Computed values

Calculations on CuAu-ordered CuGaS<sub>2</sub> in P-4m2 with r2SCAN yield a volume of 19 Å³ per atom. Experimentally, CuGaS2 (I-42d) has a volume of 18.75 Å³/atom (diffraction).
Calculations on monoclinic BaPbC<sub>4</sub>N<sub>4</sub>S<sub>4</sub> in C2 with r2SCAN yield a volume of 20 Å³ per atom.